Simulation summary

ordered In0.25Ga0.75Sb in Amm2, no. 38 | DFT-PBE | volume: 31.6 Å³ per atom
In2GaSb3 in Imm2, no. 44, -0.8% uniaxial deformation along [010] | DFT-PBEsol | volume: 32.2 Å³ per atom
ordered PbSe0.5Te0.5 in R-3m, no. 166 | DFT-PBEsol | volume: 31.4 Å³ per atom
ordered In0.75Ga0.25Se0.75S0.25 in P3m1, no. 156, ε_biax = +1.6% in the (0001) plane | PET-OMAD-S+D3(BJ) (machine-learned potential) | volume: 25.9 Å³ per atom
CdSiNSb in P3m1, no. 156, P = 1 GPa | DFT-PBE | volume: 21.4 Å³ per atom
B2 ScPt in Pm-3m, no. 221 | DFT-r2SCAN | volume: 17.8 Å³ per atom [measured: volume 17.45 Å³/atom (diffraction)]
ordered Hf0.5Zr0.5N in P-6m2, no. 187 | PET-OMAD-S (machine-learned potential) | volume: 11.5 Å³ per atom
ordered CdS0.5Te0.5 in P4/mmm, no. 123 | DFT-r2SCAN | volume: 24.4 Å³ per atom
LiSbS2 in P3m1, no. 156 | MACE-MPA-0 (machine-learned potential) | volume: 26.6 Å³ per atom
In3PAs2 in P3m1, no. 156 | GFN1-xTB (tight binding) | volume: 27.5 Å³ per atom
K3CoV2O8 in C2/m | PBE+U | volume: 15.3 Å³ per atom
Pb4C3Ge in P-43m, no. 215 | SevenNet-0 (machine-learned potential) | volume: 22.5 Å³ per atom